Computed values

rhombohedral CsAgF₂ [No. 166] was studied in PBE, where its lattice constant a equals 3.974 Å, its lattice constant c equals 18.33 Å, its density equals 5.540 g/cm³ and its mean distance to the nearest neighbour equals 2.676 Å.
Within HSE03, trigonal Cu₂BrI [No. 156] (constrained to the Cu₂ClI lattice) is found to have a calculated band gap of 2.02 eV.
hexagonal CsCdBr₃ (cesium cadmium bromide) [No. 194] ([0001] axis strained uniaxially by +0.5%) was studied in PBEsol, where its energy relative to the unstrained cell equals 0.030 meV/atom and its uniaxial stress, positive in tension equals 0.147 GPa.
tetragonal Al₅P₃As₂ [No. 119] (-2.25% biaxial (110) strain at constant perpendicular cell length) was studied in HSEsol, where its calculated band gap equals 1.90 eV.
Within SevenNet-0 (machine-learned potential), BaSrRu2O6 [Imm2] is found to have a bulk modulus of 143 GPa.
Within PET-OMat-S (machine-learned potential), rhombohedral Zr₂Nb₂CrC₅ [No. 166] (remark: without LO-TO splitting) is found to have a highest zone-center phonon of 641 cm-1.
Within r²SCAN, trigonal MgCd₃Cu₂O₆ [No. 156] (+0.8% isotropic strain within the (0001) plane) is found to have a volume of 13.7 Å³/atom.
Within LDA, L10 FeNi (+2% isotropic strain within the (001) plane) is found to have a density of states within about 0.2 eV of the Fermi level of 0.672 states/eV per atom, a mean Fermi velocity of 4.315 10⁵ m/s, a spin polarisation near the Fermi level of -32.22 %, a largest spin moment on one atom of 2.499 μB, an energy relative to the unstrained cell of 6.894 meV/atom and a mean in-plane stress, positive in tension of 5.734 GPa. As measured, unstrained Fe0.5Ni0.5 (alloy, Fm-3m) has an ordered moment of 2.54 μB (single crystal, for Fe, 300 K, disordered, neutron scattering).
Within PBEsol, monoclinic TiPtNi₂Si₄ [No. 6] is found to have a density of states within about 0.2 eV of the Fermi level of 0.343 states/eV per atom.
Zn2SeTe [P3m1] (+2% biaxial strain in the (10-10) plane) was studied in HSE06@PBE, where its calculated smallest direct gap equals 1.006 eV. When unstrained ZnSe0.5Te0.5 (alloy, F-43m) is measured, the band gap is 2.12 eV.
Within r²SCAN, hexagonal NiS (nickel(II) sulfide) [No. 194] (constrained to the NiSe lattice) is found to have a mean Fermi velocity of 2.139 10⁵ m/s, a spin polarisation near the Fermi level of -4.48 % and a largest spin moment on one atom of 1.323 μB. In experiments on unstrained NiS (nickel arsenide structure, P63/mmc), the ordered moment is 1.7 μB (for Ni, low-temperature antiferromagnetic phase).
Within PBE+D3(BJ), monoclinic W₂Se₃S [No. 8] (-1.5% isotropic strain within the (100) plane) is found to have a volume of 18.9 Å³/atom.
Within LDA, K3Cl2Br [P-6m2] (P-6m2 order with 19% unlike pairs) (remark: doubtful: it includes the strain energy of another functional's geometry) is found to have a formation energy of -2.17 eV/atom.
Within PBEsol, orthorhombic HfTiSi₄ [No. 38] is found to have a density of states within about 0.2 eV of the Fermi level of 0.239 states/eV per atom.
HfZr2Se6 [C2/m] (+2.4% uniaxial strain along [100], other dimensions held) was studied in HSE06@PBE, where its calculated smallest direct gap equals 1.275 eV.
monoclinic Ge₃Si₃N₈ [No. 9] was studied in PBE, where its hole mass (harmonic mean over directions) equals 1.452 m_e.
Within LDA, cubic Fe₃Au [No. 221] is found to have a formation energy of 0.19 eV/atom.
trigonal TiMoN₂ [No. 164] (+1% isotropic strain within the (0001) plane) was studied in PBE (remark: doubtful), where its density of states within about 0.2 eV of the Fermi level equals 0.317 states/eV per atom.
Within PBEsol, monoclinic CdZnAl₄O₈ [No. 8] is found to have an electron effective mass of 0.34 m_e.
trigonal YGaN₂ [No. 156] (-2.4% isotropic strain within the (0001) plane) was studied in r²SCAN, where its mean electronic relative permittivity equals 6.436.
Within LDA, tetragonal FeCoPd [No. 107] is found to have a density of states within about 0.2 eV of the Fermi level of 0.933 states/eV per atom, a mean Fermi velocity of 2.806 10⁵ m/s, a spin polarisation near the Fermi level of -63.43 % and a largest spin moment on one atom of 2.766 μB.
An atomically thin sheet of W₂MoS₆ (+4.8% uniaxial strain along the shortest lattice vector) was studied in PBEsol, where its transverse strain in the plane equals -1.120 %.
LiHTa2O6 [R3] was studied in MACE-MPA-0 (machine-learned potential), where its volume equals 9.9 Å³/atom.
Within PBE, an atomically thin sheet of GeSnSe₄ is found to have an electron affinity of 5.55 eV.
Within SevenNet-l3i5 (machine-learned potential), hexagonal LuGaO₃ [No. 185] is found to have a formation energy of -2.80 eV/atom.
Within r²SCAN, ZnPtF6 [R-3] is found to have a calculated smallest direct gap of 2.698 eV.
Within PBEsol, K3Re2OBr10 [I4/mmm] (-3% uniaxial strain along [001]) is found to have a magnetic moment of 0.19 μB/atom.
Within PBE, β-quartz germanium dioxide is found to have a volume of 16.8 Å³/atom. In experiments on GeO2 (P42/mnm), the volume is 9.26 Å³/atom (diffraction).
Within PBEsol, La2RuAlO6 [P4/mmm] (at 7.5 GPa) (remark: doubtful) is found to have a largest spin moment on one atom of 0.002 μB.
trigonal Si₃CGe₂ [No. 156] (-1% isotropic strain within the (10-10) plane) was studied in vdW-DF, where its density of states within about 0.2 eV of the Fermi level equals 0.101 states/eV per atom.
tetragonal Hf₂Zr₃O₁₀ [No. 139] (-0.5% isotropic strain within the (001) plane) was studied in MACE-MPA-0 (machine-learned potential), where its energy relative to the unstrained cell equals 1.054 meV/atom and its mean in-plane stress, positive in tension equals -3.025 GPa.
monoclinic PdRu₃SiGe₃ [No. 6] was studied in PBEsol, where its density of states within about 0.2 eV of the Fermi level equals 0.464 states/eV per atom.